Computed values

At the DFT (r2SCAN) level, a (110) film of MnAl4 (about 9 Å thick ({210} on the underlying cubic axes), with In for the outermost Al) (remark: doubtful) shows a work function φ of 4.41 eV. According to OFR2, Sr2MgGa2As4 in C2/m (remark: doubtful: it includes the strain energy of another functional's geometry) has a ΔEf of -0.76 eV atom⁻¹. At the r2SCAN+D3(BJ) level, the (110) surface of Y-Ag-Zn compound Y₄Ag₃Zn in P4/mmm (5.0 Å film) shows a work function φ of 3.33 eV. At the hybrid DFT (HSE06) level, the (100) surface of cesium aluminum chloride CsAlCl₄ in Pnma (17.5 Å film) shows an electron affinity of 1.36 eV. At the DFT (r2SCAN) level, the (100) surface of Zr-Au compound ZrAu₃ in Pmmn (7.2 Å film) shows a work function φ of 4.52 eV. According to DFT (PBEsol), the (11-20) surface of Sc2PBi in P63/mmc (5.7 Å film) has a density of states within about 0.2 eV of the Fermi energy of 0.911 states/eV per atom. At the DFT (PBEsol) level, a (101) slab of vanadium gallium carbide V₆Ga₂C (about 9 Å thick (on the ordered crystal's own axes), with W for the outermost V) shows a ⟨dNN⟩ of 2.150 Å, a thickness between the outermost atoms of 7.528 Å and a distance from a substituent to the closest unsubstituted atom of the slab of 1.964 Å. At the DFT (r2SCAN) level, the neutral Ca vacancy (11-fold site) in Ca-Ni-Bi compound Ca₄Ni₃Bi₈ in P4̄m2 (30-atom cell) shows a density of states within about 0.4 eV of the Fermi energy of 0.590 states/eV per atom. According to DFT (r2SCAN), Na substituting for Sr in double perovskite Sr2AlTaO6 in Fm-3m (1 in 8) has a cell length a of 7.773 Å, an average distance from the dopant site to its 12 nearest neighbors of 2.774 Å and a volume change per atom of -0.521 %. At the DFT (PBEsol) level, the (112̄0) surface of osmium thallium oxide OsTlO₃ in R3̄ (5.4 Å film) shows a γ_surf of 0.53 J m⁻². At the DFT (PBEsol) level, the Y-Au-Al compound YAu₈Al₂ in C2/m (remark: without LO-TO splitting) shows a highest phonon wavenumber at q = 0 (without LO–TO splitting) of 266 cm^-1. At the DFT (r2SCAN) level, CsK3Ac4Cl16 in R-3m (remark: doubtful) shows an orientationally averaged effective hole mass (harmonic average) of 6.098 m0. At the DFT (r2SCAN) level, a substitutional Si impurity at the Ga site in yttrium gallium telluride Y₂GaTe in C2/c (1 in 10) shows a density of states within about 0.4 eV of the Fermi energy of 0.531 states/eV per atom. According to hybrid DFT (HSE06), a neutral Nb-on-Ta antisite defect in ordered Ta₀.₅Nb₀.₅W₃ in Cmmm (32-atom cell, from the pure elements) (remark: doubtful: it includes the strain energy of another functional's geometry) has an E_form of 0.12 eV. According to r2SCAN+rVV10, the Ta-W-Cr compound TaWCr₂ in P4/mmm has a density of states within about 0.4 eV of the Fermi energy of 0.593 states/eV per atom. At the DFT (PBEsol) level, the (110) surface of thallium copper hafnium sulfide TlCuHfS₃ in Cmcm (10.6 Å film) shows an electron affinity of 4.04 eV. At the DFT (r2SCAN) level, the (101) surface of Au-Ag-Zn compound Au₅Ag₄Zn in P4/mmm (11.4 Å film) shows a work function φ of 4.58 eV. According to rev-vdW-DF2, the (010) surface of thallium mercury selenide Tl₂HgSe₂ in Pbam (17.1 Å film) (remark: doubtful: it includes the strain energy of another functional's geometry) has a γ_surf of 0.37 J m⁻². According to r2SCAN+D3(BJ), a sheet of Hf3S4Se2 in P31m (3 layers) (remark: doubtful) has an ionization potential of 6.27 eV. At the PBEsol+DMFT level, the neutral C vacancy in lanthanum cobalt carbide LaCoC in P4₂/mmc (24-atom cell) shows a highest long-lived on-site d-electron moment in the paramagnetic (PM) phase of 1.122 μB and a largest instantaneous d-shell moment m_inst of 1.651 μB. According to r2SCAN-L, a sheet of Ge18S18AsSe17 (remark: doubtful) has a work function φ of 3.88 eV. At the DFT (PBEsol) level, CsAlTe2 in I4/mcm (remark: doubtful) shows an average electron effective mass of 0.38 m0. According to DFT (PBEsol), the Mg-Y-Au compound MgYAu₂ in P6₃/mmc has an average volume per atom of 20.6 Å³ per atom. At the PET-OMAD-S (machine-learned potential) level, the (110) surface of Ti-Mo-Cu compound Ti₂MoCu in Fm3̄m (4.3 Å film) shows a γ_surf of 2.03 J m⁻². According to DFT (PBEsol), a (100) slab of Zr-Au-Al compound ZrAu₂Al₂ (about 8 Å thick, with Ga for the outermost Al) (remark: doubtful: the cells may differ in a second way, such as a distortion that only some of them made, so their differences needn't come from the stated change) has a work function φ of 4.36 eV. According to DFT (r2SCAN), a neutral B-on-Rh antisite defect in B₂LaNRh₂ in I4/mmm (30-atom cell, from the pure elements) has an E_form of 3.57 eV. According to DFT (PBEsol), Pb substituting for Tl in CsHgTlCl6 in P312 (1 in 6) has a total spin magnetic moment of the cell of 1 μB and a maximum atom-resolved spin moment of 0.199 μB. At the hybrid DFT (HSE06) level, the aluminum titanium carbide Al₄Ti₃C₆ in R3̄m shows a ΔEf of -0.50 eV atom⁻¹. At the DFT (r2SCAN) level, the Fe-Co compound FeCo₂ in C2/m shows a ΔEf of -0.14 eV atom⁻¹. At the DFT-LDA level, BLaS₃ in P2₁/m shows a computed lowest direct bandgap of 1.317 eV. In experiments on BLaS3 (Pna21), the band gap is 3.18 eV. According to rMS-RPBEl, Mn substituting for V (site 1 of 3) in TiTa2V3C3 in P3m1 (1 in 12) (remark: doubtful: it includes the strain energy of another functional's geometry) has an energy of substitution of 0.66 eV. According to DFT (PBEsol), zinc-blende InSb in F-43m has a shear modulus (VRH average) of 19.81 GPa, an E_VRH of 51.44 GPa, a c11 of 60.28 GPa, a c12 of 33.75 GPa, a c44 of 25.91 GPa and an isotropic Poisson ratio (VRH) of 0.299. Measurements on it find a shear modulus of 23 GPa (isotropic average), a Young's modulus of 61.9 GPa (zincblende, isotropic polycrystal average), a C11 of 67.2 GPa (single crystal, 298 K, adiabatic), a C12 of 36.5 GPa (single crystal, 298 K, adiabatic), a C44 of 30.2 GPa (cubic, single crystal, 298 K) and a Poisson's ratio of 0.27 (sphalerite).